{"formula": "RuCuAl4", "sg": "R-3m", "xc": "PET-OMat-S (machine-learned potential)", "lowest optical phonon at the zone centre (negative if imaginary) [cm⁻¹]": 88.32}
{"formula": "In2GaP3", "sg": "P3m1", "case": "Cd_In (site 2 of 2), 1 out of 8", "xc": "WC", "calculated widest gap near the Fermi level [eV]": 0.403, "calculated gap between filled and empty levels [eV]": 0.000}
{"formula": "ordered FeSe0.5S0.5", "case": "two-dimensional (2D) nanosheet", "xc": "WC", "remark": "doubtful", "work function [eV]": 4.6}
{"formula": "2H-WSSe", "case": "two-dimensional (2D) nanosheet, 2 monolayers", "xc": "MACE-MPA-0+D3(BJ) (machine-learned potential)", "cleavage energy [J/m²]": 0.5}
{"formula": "fcc nickel", "xc": "PW91", "density of states within about 0.4 eV of the Fermi level [states/eV per atom]": 1.543, "spin polarisation near the Fermi level [%]": -67.34, "largest spin moment on one atom [μB]": 0.678, "measured": "ordered moment 0.6 μB (for Ni, reduced to saturation at 0 K)"}
{"formula": "tetragonal silver gallium disulfide(110) surface", "case": "12.0 Å thin film", "xc": "rev-vdW-DF2", "ionization potential [eV]": 6.2}
{"formula": "HgZn5SeTe5", "sg": "P3m1", "case": "Li substituting for Zn (site 2 of 5), 1 in 15", "xc": "RPBE", "remark": "doubtful", "net spin moment of the cell [μB]": 0.308, "largest spin moment on one atom [μB]": 0.063}
{"formula": "WGeSi(100) surface", "sg": "I4mm", "case": "8.2 Å thin film", "xc": "optB86b-vdW", "remark": "doubtful: it includes the strain energy of another functional's geometry", "surface energy [J/m²]": 2.5}
{"formula": "ordered ScIn0.5Ga0.5O3", "sg": "R3", "case": "neutral Va_Sc (site 1 of 2), 40-site supercell", "xc": "HSE03", "calculated widest gap near the Fermi level [eV]": 3.762, "calculated gap between filled and empty levels [eV]": 0.445, "net spin moment of the cell [μB]": 3, "largest spin moment on one atom [μB]": 0.618}
{"formula": "YScInN3", "sg": "Cm", "xc": "HSE03", "calculated widest gap near the Fermi level [eV]": 1.849, "calculated gap between filled and empty levels [eV]": 1.849}
{"formula": "OsRuAl4(100) surface", "sg": "C2/m", "case": "8.4 Å thin film", "xc": "GGA-PBEsol", "work function [eV]": 3.1}
{"formula": "bcc molybdenum", "xc": "AM05", "density of states within about 0.4 eV of the Fermi level [states/eV per atom]": 0.588}
{"formula": "PtPdSi2", "sg": "Pmc21", "case": "(010) surface, 18.2 Å film", "xc": "GGA-PBE", "surface energy [J/m²]": 1.9}
{"formula": "β-LiAsSe2(010) surface", "case": "8.1 Å thin film", "xc": "GGA-PBE", "ionization potential [eV]": 5.2}
{"formula": "Cu2AlN2I(100) surface", "sg": "I-4m2", "case": "5.7 Å thin film", "xc": "PET-OMAD-S (machine-learned potential)", "surface energy [J/m²]": 0.8}
{"formula": "RhCuAl2", "sg": "P4/mmm", "case": "(110) surface, 6.3 Å film", "xc": "GGA-PBEsol", "density of states within about 0.2 eV of the Fermi level [states/eV per atom]": 0.441}